First-principles data

## monoclinic LiH2PO4 [No. 13]
r2SCAN+D4 results
volume: 9.4 Å3/atom
experiment: LiH2PO4 (Pna21): volume = 10.29 Å³/atom (diffraction)

## rhombohedral K2Pt4Ge2F [No. 166]
r2SCAN results
volume: 20.3 Å3/atom

## triclinic AgB3S5 [No. 1]
r2SCANh results
volume: 19.1 Å3/atom

## monoclinic barium silver lead sulfide (BaAg2PbS3) [No. 10]
HSE06 results
volume: 25.1 Å3/atom

## monoclinic Sr2Cu(SeO3)2Cl2 [No. 14]
r2SCAN results
volume: 16.3 Å3/atom

## triclinic lanthanum chromium technetium oxide (La5Cr3Tc3O18) [No. 1]
r2SCAN+U results
volume: 12.4 Å3/atom

## BaCoMnOS2 [P21/m]
r2SCAN results
volume: 21.0 Å3/atom

## monoclinic PbCuO2Br [No. 11]
r2SCANh results
volume: 20.3 Å3/atom

## orthorhombic La2NiO3F2 [No. 66]
r2SCAN+U results
volume: 13.3 Å3/atom

## cubic intermetallic ScNi2Ga [No. 225]
PBE results
volume: 13.8 Å3/atom
experiment: volume = 13.67 Å³/atom (diffraction)

## Hf3TiRe2Ni2 [P-4m2]
r2SCAN results
volume: 16.1 Å3/atom

## trigonal rubidium nickel tungsten chloride (RbNiWCl6) [No. 149]
r2SCAN+U+rVV10 results
volume: 28.0 Å3/atom

## tetragonal Hf2GeO6 [No. 136]
PBE results
volume: 11.8 Å3/atom

## hexagonal tungsten rhenium boride (WReB) [No. 180], no spin
r2SCAN results
volume: 11.8 Å3/atom

## orthorhombic CNCl3 [No. 62]
r2SCAN+rVV10 results
volume: 23.5 Å3/atom

## Cr2RuP [I-42m]
PBE results
volume: 12.2 Å3/atom

## orthorhombic ZnVSiO4 [No. 74]
r2SCAN+U results
volume: 9.8 Å3/atom

## orthorhombic MnCrTe2I [No. 62]
r2SCAN+rVV10 results
volume: 27.4 Å3/atom

## trigonal potassium zirconium fluoride (K2ZrF6) [No. 164]
PBE results
volume: 17.1 Å3/atom
experiment: K2ZrF6 (Cmcm): volume = 14.46 Å³/atom (diffraction)

## tetragonal lithium osmium arsenide (LiOsAs) [No. 129]
r2SCAN results
volume: 16.5 Å3/atom

## cubic Cs(PF6)Ne2 [No. 225]
r2SCAN0 results
volume: 19.3 Å3/atom

## triclinic H4P2O3Cl2 [No. 1]
r2SCAN+D3 results
volume: 16.4 Å3/atom

## triclinic Rb3Mo7S14Cl3 [No. 1]
r2SCAN+rVV10 results
volume: 22.0 Å3/atom

## triclinic GeSbH4Cl3 [No. 1]
r2SCAN+D4 results
volume: 20.4 Å3/atom